Simulation summary

When DyFePd4 (P-6m2) (on the lattice of DyFeNi4) is calculated with LAK, the total magnetic moment per atom is 1.39 μB/atom.
We ran GGA-PBEsol on Hg<sub>2</sub>Zn<sub>2</sub>P<sub>2</sub>BrCl (P3m1) and found that its ΔH<sub>f</sub> is -0.29 eV/atom.
We ran GGA-PBEsol on FeMg<sub>3</sub>S<sub>8</sub> (R-3) ((11-20) plane strained biaxially by -4.5%, remaining dimensions unchanged) (remark: doubtful: the gap is so narrow that the bands may be inverted) and found that its m<sub>e</sub>* is 1.63 m_e.
When CuCr<sub>2</sub>S<sub>4</sub> (C2/m) is calculated with GGA-PBE (remark: not the ground state), the mass density is 4.578 g/cc, the avg. NN distance r<sub>NN</sub> is 2.318 Å, the lattice parameter a is 12.52 Å, the cell parameter along the b axis is 3.356 Å, the c lattice constant is 5.680 Å and the lattice angle β of the conventional cell is 115.9 degrees.
When ordered Sc<sub>2</sub>Se<sub>0.75</sub>Te<sub>0.25</sub> (P3m1) is calculated with PET-OMAD-S (machine-learned potential) (remark: doubtful: it includes the strain energy of another functional's geometry), the ΔH<sub>f</sub> is -0.95 eV/atom.
When AlP (F-43m) (on the lattice of AlAs) is calculated with GW (G0W0 from PBE), the theoretical bandgap energy is 2.52 eV. Measurements on unstrained AlP (F-43m) find a band gap of 2.43 eV.
When wurtzite ZnO (P6<sub>3</sub>mc) (+1.5% biaxial strain parallel to (0001)) is calculated with PW91, the strain energy is 3.499 meV atom⁻¹ and the direction-averaged in-plane stress σ<sub>ip</sub> (positive for tension) is 3.151 GPa.
We ran LDA on NbMoO<sub>4</sub> (C2/m) (+2.4% biaxial strain parallel to (010)) and found that its mean density of states in a window of roughly ±0.4 eV centred on E<sub>F</sub> is 0.290 states/eV per atom.
When Na2Au4CdS4 (Ibam) is calculated with PET-MAD-S 1.6 (machine-learned potential), the cell volume per atom is 22.6 Å^3/atom.
When LaCo<sub>2</sub>B<sub>2</sub> (I4/mmm) is calculated with GGA-PBEsol, the mean density of states in a window of roughly ±0.2 eV centred on E<sub>F</sub> is 0.437 states/eV per atom.
We ran LDA on trigonal Te (P3121) (remark: without LO-TO splitting) and found that its ω<sub>max</sub>(Γ) is 124 cm-1. When it is measured, the highest zone-centre phonon is 142 cm⁻¹ (Raman).
We ran GGA-PBE on MnFe3Co2Ni2 (Fmmm) (-1% biaxial strain in the (001) plane) and found that its theoretical bandgap energy is 0.00 eV.